| Crystal | Space group | System | experiment | Theory | Remark | Result |
|---|---|---|---|---|---|---|
| aluminium niobate | #115 | - | - | SevenNet-0 (machine-learned potential) | - | minimum optical phonon frequency ω$_{min}$ at the Γ point (imaginary modes negative) -92.11 cm^-1 |
| Hf2CoPt3Si4 | P-4m2 | +4.5% biaxial strain in the (001) plane, other dimensions held | - | DFT (PBE) | - | density of states within about 0.2 eV of the Fermi energy 0.561 states/eV per atom; spin polarisation near the Fermi level -4.21 %; highest spin moment of any atom 0.979 μB; E(ε) − E(0) 58.27 meV per atom; mean in-plane stress (negative in compression) 12.27 GPa |
| SrTiO3 | Imma | - | SrTiO3 (cubic perovskite, Pm-3m): highest zone-centre phonon = 546.1 cm⁻¹ (single crystal, 300 K, FTIR reflectivity) | DFT (PBE) | without LO-TO splitting | maximum zone-center phonon frequency (no LO-TO splitting) 790 cm^-1 |
| SnMgO$_{2}$ | #129 | - | - | rev-vdW-DF2 | - | formation energy per atom -1.99 eV atom⁻¹ |
| W$_{2}$Mo | #139 | - | - | DFT (PBEsol) | - | atomic volume 15.6 Å3/atom |
| Cu$_{4}$GeSiSb$_{4}$ | #38 | - | - | DFT (PBE) | - | theoretical energy band gap 0.00 eV |
| hcp Ru | P63/mmc | - | shear modulus = 191.1 GPa (single crystal, Hill average of measured single-crystal constants), Young's modulus = 422 GPa (hcp), C11 = 576.3 GPa (hexagonal, single crystal, 293 K, ultrasonic), C12 = 188 GPa | AM05 | - | density of states within about 0.2 eV of the Fermi energy 0.783 states/eV per atom; avg. Fermi velocity v$_{F}$ 6.642 10⁵ m/s; G$_{H}$ 225.0 GPa; Hill-averaged Young's modulus 557.0 GPa; C11 644.7 GPa; C12 201.4 GPa |
| HfGeO4 | Cmmm | +1.5% uniaxial strain along [010] | unstrained HfGeO4 (I41/a): volume = 10.34 Å³/atom (diffraction) | MACE-MPA-0 (machine-learned potential) | - | atomic volume 11.3 Å3/atom |
| Hf$_{2}$Ta$_{3}$NbC$_{6}$ | #8 | - | - | DFT (PBE) | - | calculated density 12.68 g/cc; average distance from each atom to its closest neighbor 2.240 Å; lattice constant a 13.94 Å; cell length b 3.206 Å; unit-cell parameter c 6.414 Å; conventional-cell β 103.3 degrees |
| B1 sodium fluoride | - | at 2 gigapascals | NaF (rocksalt, Fm-3m) at ambient pressure: a = 4.623 Å; NaF (villiaumite, Fm-3m) at ambient pressure: density = 2.8 g/cm³ | DFT (r2SCAN) | - | lattice constant a 4.529 Å; calculated density 3.003 g/cc; average distance from each atom to its closest neighbor 2.264 Å; minimum first-shell coordination distance d$_{min}$ of Na 2.264 Å; distance from sodium to the furthest atom in its first coordination sphere 2.264 Å; (V − V$_{0}$)/V$_{0}$ -3.463 % |
| monoclinic GaAlO$_{3}$ | - | - | GaAlO3 (alloy, R-3c): band gap = 6.45 eV (film, XPS energy-loss onset) | HSEsol | - | theoretical minimum direct band gap 5.377 eV |
| BaPbZr$_{2}$O$_{6}$ | #25 | +1.6% [001] uniaxial strain | - | DFT (PBE) | - | atomic volume 15.4 Å3/atom |